Computed values

Within rVV10, MoHfS4 in No. 187 is found to have a formation energy of -1.15 eV atom⁻¹.
Mg2SSe in No. 160 was studied in PW91, where its V/N equals 25.5 Å³ per atom.
Rb2S3 in Cmc21 (-1% biaxial strain in the (100) plane) was studied in DFT-LDA (remark: doubtful: the differences between the cells may be largely numerical noise or rounding), where its CBM effective mass equals 0.61 m_0.
magnesium titanium trioxide in No. 140 was studied in DFT (PBE) (remark: doubtful), where its harmonic mean of the directional hole effective masses equals 0.647 m_0.
Pb6S3SeTe2 in C2/m (-0.5% biaxial strain in the (100) plane) was studied in DFT (PBE), where its maximum first-shell bond length around selenium equals 3.131 Å and its ε⊥ (normal to the (100) plane) equals 0.363 %.
GaAl2N3 in Pm (+0.5% uniaxial strain along [010]) was studied in PET-MAD-S 1.6 (machine-learned potential), where its V/N equals 10.8 Å³ per atom.
trisilicon tetranitride in No. 176 (at 20 GPa) was studied in PBEsol+D3(BJ), where its calculated Eg equals 4.27 eV. When Si3N4 (amorphous) at ambient pressure is measured, the band gap is 5.0 eV (stoichiometric).
Within PBE0, Sc3InN4 in C2/m is found to have a calculated Eg of 2.74 eV.
Within PET-OMAD-S (machine-learned potential), Bi3V3N8 in No. 6 is found to have a formation energy of -0.11 eV atom⁻¹.
Within DFT-LDA, Al4Ga2PNAs4 in No. 21 is found to have a formation energy of -0.54 eV atom⁻¹.
RuTi2 in No. 225 (constrained to the CoTi2 lattice) was studied in DFT (PBEsol), where its average nearest-neighbor distance equals 2.474 Å and its mean bond length between the Ru site and its 8 nearest neighbours equals 2.474 Å.
Within PET-OMat-S (machine-learned potential), fluorite cadmium difluoride in No. 225 is found to have a V/N of 13.8 Å³ per atom. When it is measured, the volume is 13.03 Å³/atom (diffraction).
CdAl2O4 in Fd-3m (on the lattice of ZnAl2O4) was studied in DFT (PBE), where its bulk modulus B0 equals 269 GPa.
Li2IrReO6 in No. 146 (+1% (0001) biaxial strain) was studied in SevenNet-0 (machine-learned potential), where its strain-induced change in total energy equals 1.100 meV/atom and its ⟨σ∥⟩ (tension positive) equals 1.705 GPa.
WCoSi in No. 38 (uniaxial [010] strain of +0.8%) was studied in rSCAN, where its calculated Eg equals 0.00 eV.
Within r2SCAN meta-GGA, hafnium(IV) silicate in No. 150 is found to have a formation energy of -3.24 eV atom⁻¹. When HfSiO4 (hafnon (zircon structure), I41/amd) is measured, the formation enthalpy is -2050.6 kJ/mol (298 K, drop solution calorimetry).
Within DFT-LDA, RuIrO4 in No. 65 (-0.8% (010) biaxial strain) is found to have a V/N of 10.1 Å³ per atom.
Within rVV10, h-boron nitride in No. 194 is found to have a calculated lowest direct bandgap of 3.583 eV. As measured, BN (hexagonal layered, P63/mmc) has a smallest direct gap of 6.36 eV (film, 300 K, photocurrent excitation spectroscopy).
Within DFT (PBEsol), GeSi2O6 in No. 5 ([010], [100] shear strain component = +4.5%) is found to have a lowest ω_opt(Γ) (< 0 if imaginary) of 115.0 1/cm.
Within r2SCAN meta-GGA, wurtzite magnesium monoxide in No. 186 (remark: without LO-TO splitting) is found to have a highest Γ-point phonon frequency of 539 1/cm. When MgO (rocksalt, Fm-3m) is measured, the highest zone-centre phonon is 396.5 cm⁻¹ (single crystal, 295 K, infrared reflectance).
Within AM05, Sn2Ge3SiN8 in No. 12 (uniaxial [100] strain of -0.8%) is found to have a calculated Eg of 0.87 eV.
Within DFT (PBEsol), ZrPt3Si3Ge in No. 6 (at 4 GPa) is found to have a V/N of 15.4 Å³ per atom.
Within DFT (PBE), YInN2 in No. 156 is found to have an elastic stiffness c33 of 119.1 GPa, an elastic stiffness c44 of 41.36 GPa, a Poisson's ratio (Voigt–Reuss–Hill average) of 0.344, a longitudinal sound velocity vl (polycrystalline) of 5.350 km/s, an isotropic aggregate VS of 2.606 km/s and a θD from the mean sound velocity of 338.0 K.
SiSn in No. 194 was studied in optB88-vdW, where its density of states N(E) averaged over approximately EF ± 0.2 eV equals 0.552 states/eV per atom, its ⟨vF⟩ equals 10.04 10⁵ m/s and its ΔE relative to I-4m2 equals 27.99 meV/atom.